r2SCAN meta-GGA predicts that rhombohedral barium hexafluoronickelate(IV) (space group R-3m, rhombohedral) has an enthalpy of formation of -2.78 eV/atom.
DFT-LDA gives γ-indium monoselenide (space group R3m, rhombohedral) (-2.4% strain applied along the [11-20] axis) a volume per atom of 27.9 Å³/atom.
r2SCAN meta-GGA predicts that trigonal CdCrF6In (space group P312, trigonal) has a CBM effective mass of 1.57 m_0.
HSE06 hybrid DFT gives tetragonal AgBi2La (space group P4/nmm, tetragonal) a calculated energy gap of 0.00 eV.
HSE06+D3 predicts that trigonal ILaPt (space group P-3m1, trigonal) has a volume per atom of 32.7 Å³/atom.
r2SCAN meta-GGA predicts that AlNbO4 (space group P2/c) (+2% biaxial strain in the (100) plane) has a calculated minimum direct energy gap of 3.684 eV.
GGA-PBEsol gives tetragonal CuInSn2 (space group P4/mmm, tetragonal) (remark: doubtful) an average Fermi velocity of 10.71 10⁵ m/s.
GGA-PBEsol gives tetragonal LaVO4 (space group I41/amd) a volume per atom of 14.9 Å³/atom. In the lab, LaVO4 (P21/c) shows a volume of 13.90 Å³/atom (293 K, diffraction).
PET-OMAD-S (machine-learned potential) predicts that tetragonal Hf2Mo (space group I4/mmm, tetragonal) has an enthalpy of formation of -0.01 eV/atom.
r2SCAN meta-GGA predicts that orthorhombic AlNb6V (space group Cmmm, orthorhombic) has a bulk resistivity at room temperature of 75.6 micro-ohm cm.
DFT-LDA predicts that rhombohedral KS2Y (space group R-3m, rhombohedral) has a volume per atom of 24.2 Å³/atom. In the lab, it shows a volume of 25.54 Å³/atom (293 K, diffraction).
DD-r2SCANH predicts that tetragonal O4SiSn (space group I-4, tetragonal) (biaxial ε∥ = +4.5%, (001) plane) has a calculated minimum direct energy gap of 7.967 eV.
PET-OMAD-S (machine-learned potential) gives YRuIr (space group Imma) (+3% biaxial strain in the (001) plane) a volume per atom of 17.7 Å³/atom.
HISS+SOC gives La4In4SeS (space group C2/m) a mean density of states in a window of roughly ±0.2 eV centred on EF of 0.221 states/eV per atom.
r2SCAN+D4 gives monoclinic Cs2H5Li3 (space group C2/m, monoclinic) (remark: doubtful: it includes the strain energy of another functional's geometry) an enthalpy of formation of -0.36 eV/atom.
MACE-MPA-0 (machine-learned potential) predicts that tetragonal Ba4GeP (space group P4/mmm, tetragonal) (sheared by +3.6% between the [110] and [001] axes) has a ΔE vs. the undeformed cell of 0.961 meV per atom and a shear stress of 0.209 GPa.
HSE06 hybrid DFT predicts that tetragonal AsCa4Cu4Sb3 (space group I4mm, tetragonal) has a mean density of states in a window of roughly ±0.4 eV centred on EF of 0.046 states/eV per atom and an excess enthalpy over a mechanical mixture of P4/nmm CaCuAs and P4/nmm CaCuSb of 8.743 meV per atom.
r2SCAN meta-GGA gives CrCu2Pd (space group P4/mmm) a mean density of states in a window of roughly ±0.2 eV centred on EF of 0.452 states/eV per atom, an average Fermi velocity of 4.505 10⁵ m/s, a degree of spin polarisation around EF of 62.24 % and a maximum spin magnetic moment on a single atom of 3.630 μB.
GGA-PBEsol predicts that tetragonal GaNaRh (space group P4/nmm, tetragonal) has a lowest zone-centre optic mode frequency (negative when imaginary) of 99.95 cm^-1.
TM predicts that hexagonal AgAu5 (space group P-62m, hexagonal) has a mean density of states in a window of roughly ±0.2 eV centred on EF of 0.293 states/eV per atom.
GGA-PBEsol gives orthorhombic Hf2N3W (space group Immm, orthorhombic) a lowest zone-centre optic mode frequency (negative when imaginary) of -81.08 cm^-1.
GGA-PBEsol gives epsilon-Au3In (biaxial ε∥ = -0.75%, (001) plane) a lowest zone-centre optic mode frequency (negative when imaginary) of 41.74 cm^-1.
DFT-LDA predicts that MoRu (space group Pmma) has a volume per atom of 14.1 Å³/atom.
HSE06 hybrid DFT predicts that rhombohedral Al3Hf2Zn (space group R-3m, rhombohedral) has a lowest zone-centre optic mode frequency (negative when imaginary) of 119.9 cm^-1.